DFT results

## Y2O3 [R-3c], no spin
r²SCAN+U results
calculated direct gap Eg^dir: 5.19 eV
observed: Y2O3 (Ia-3): band gap 5.6 eV (approximate)

## CsVF3 [R-3m]
r²SCAN+U results
calculated direct gap Eg^dir: 3.64 eV
calculated band gap including spin-orbit coupling: 3.59 eV

## ClF [Cmc21]
DFT-HSE06 results
calculated direct gap Eg^dir: 3.91 eV

## Fe2HfO5 [Cmcm]
DFT-HSE06 results
calculated direct gap Eg^dir: 3.80 eV

## Cu2ZnSnO4 [Pbcn]
r²SCAN+rVV10 results
calculated direct gap Eg^dir: 0.83 eV

## NaNiPO4 [Cc]
r²SCAN+U results
calculated direct gap Eg^dir: 3.55 eV

## cristobalite-type BAsO4 [I-4]
DFT-HSE06 results
calculated direct gap Eg^dir: 7.28 eV

## Pb2SbBr [R-3m]
DFT-HSE06 results
calculated direct gap Eg^dir: 0.09 eV

## C5H5N3S3 [C2/c]
HSE06+D3 results
calculated direct gap Eg^dir: 3.22 eV
density: 1.73 g/cc
E_hull (compound itself excluded from the hull): 194 meV atom⁻¹

## kesterite-type Cu2MgSnS4
DFT-HSE06 results
calculated direct gap Eg^dir: 1.54 eV
observed: Cu2MgSnS4 (I-4): band gap 1.55 eV (film, optical absorption)

## CaMnO(SeO3) [Pnma]
r²SCAN+U results
calculated direct gap Eg^dir: 2.93 eV

## Rh3O4F [Cm]
DFT-HSE06 results
calculated direct gap Eg^dir: 2.40 eV

## Gd3RuO6 [P2_1/c]
DFT-HSE06 results
calculated direct gap Eg^dir: 2.14 eV

## Y2RuO5 [P2_1/c]
DFT-r2SCAN results
calculated direct gap Eg^dir: 0.76 eV

## ZrNbN3 [R3c]
DFT-HSE06 results
calculated direct gap Eg^dir: 2.42 eV

## CaPtH6 [R-3m]
DFT-HSE06 results
calculated direct gap Eg^dir: 4.45 eV

## SrInO2(NO2) [P21/c]
DFT-r2SCAN results
calculated direct gap Eg^dir: 2.13 eV

## YCoTiI7 [P-1]
r²SCAN+U+rVV10 results
calculated direct gap Eg^dir: 0.92 eV

## Cs2AuBi [P21/m]
DFT-HSE06 results
calculated direct gap Eg^dir: 1.14 eV

## Zn2HfSnW2O12 [Pnc2]
r²SCANh results
calculated direct gap Eg^dir: 4.58 eV
calculated band gap including spin-orbit coupling: 4.53 eV
density: 8.06 g/cc
E_hull (compound itself excluded from the hull): 22 meV atom⁻¹

## chalcopyrite ZnGeN2
DFT-r2SCAN results
calculated direct gap Eg^dir: 2.04 eV
observed: ZnGeN2 (Pna21): band gap 3.3 eV (approximate value)

## Zn2InO4 [P2/m]
DFT-r2SCAN results
calculated direct gap Eg^dir: 1.21 eV

## Rb2SrBeH6 [P2_1]
DFT-r2SCAN results
calculated direct gap Eg^dir: 2.79 eV

## alpha-quartz SiO2
DFT-HSE06 results
calculated direct gap Eg^dir: 8.08 eV
observed: SiO2 (P42/mnm): optical gap 8.75 eV (single crystal, 290 K, optical absorption threshold)

## Cu2ScO4 [C2/c]
r²SCAN+U results
calculated direct gap Eg^dir: 0.94 eV

## Be2IrO4 [I-42d]
DFT-HSE06 results
calculated direct gap Eg^dir: 2.35 eV

## RuTeS [P2_1]
r²SCAN+rVV10 results
calculated direct gap Eg^dir: 0.91 eV

## Ge2MoO7 [P2_1/m]
r²SCAN+rVV10 results
calculated direct gap Eg^dir: 3.25 eV

## CrCl2 [I4_1/a]
DFT-HSE06 results
calculated direct gap Eg^dir: 3.47 eV

## Mn2TiO6 [P2_1]
r²SCAN+U results
calculated direct gap Eg^dir: 2.08 eV

## CsGa3Te8Cl12 [P1]
DFT-HSE06 results
calculated direct gap Eg^dir: 1.25 eV
calculated band gap including spin-orbit coupling: 1.23 eV

## BaPoO3 [Imma]
r²SCANh results
calculated direct gap Eg^dir: 0.41 eV
density: 7.78 g/cc
E_hull (compound itself excluded from the hull): -20 meV atom⁻¹